[PET-OMat-S+D3(BJ) (machine-learned potential)] C20H18F2N2O4 [P-1], at 1 GPa (remark: doubtful): volume = 8.4 Å³/atom
[r2SCAN meta-GGA] Ag2PbSnO4 [P-6m2], at 6 GPa: volume = 15.8 Å³/atom
[HSE06 hybrid DFT] Tl2NbO3F [I4mm], -0.5% uniaxial strain along [100]: theoretical band gap = 2.90 eV
[Stillinger-Weber (force field)] Zn2HgS2Te [Imm2]: volume = 24.1 Å³/atom
[rVV10] C28H20F4N6 [P21/m]: volume = 10.0 Å³/atom [measured: volume 10.41 Å³/atom (300 K, diffraction)]
[r2SCAN meta-GGA] LiFeSe2 [I-42d] (remark: not the ground state; doubtful: it relaxed to a cell whose proportions differ from the given one's by over 8%): formation energy = -0.69 eV/atom
[AM05] ScZn3AlO6 [R3m], -0.75% biaxial strain in the (11-20) plane: theoretical band gap = 2.29 eV
[HLE16] ordered CoPSe0.75S0.25 [R3] (remark: doubtful): electron effective mass = 3.73 m_e
[vdW-DF-cx] Ag4Ga4Se7Te [P3m1]: density of states within about 0.4 eV of the Fermi level = 0.471 states/eV per atom
[HSE06 hybrid DFT] Cu2GeS3 [Imm2], +3% biaxial strain in the (100) plane (remark: doubtful): theoretical band gap = 0.77 eV [measured: unstrained Cu2GeS3 (Cc): band gap 1.59 eV (exciton photoluminescence)]
[PET-OMat-S (machine-learned potential)] PrCoSi [P4/nmm] (remark: doubtful: it relaxed to a cell whose proportions differ from the given one's by over 8%): formation energy = -0.66 eV/atom
[r2SCAN meta-GGA] MoReS4, sheet: density of states within about 0.2 eV of the Fermi level = 0.563 states/eV per atom
[DFT (PBEsol)] LiBi4Nb3O14 [C2/c]: formation energy = -2.09 eV/atom
[PET-OMat-S (machine-learned potential)] Hg3Be2S5 [R3m], -3% uniaxial strain along [0001]: volume = 21.4 Å³/atom
[DFT (PBEsol)] Ba2SrIn3Si3H3 [R3]: electron effective mass = 0.30 m_e
[rev-vdW-DF2] Ge2BiSc3Te8 [Pm], +1.5% uniaxial strain along [010]: energy relative to the unstrained cell = 1.144 meV/atom, uniaxial stress, positive in tension = 0.823 GPa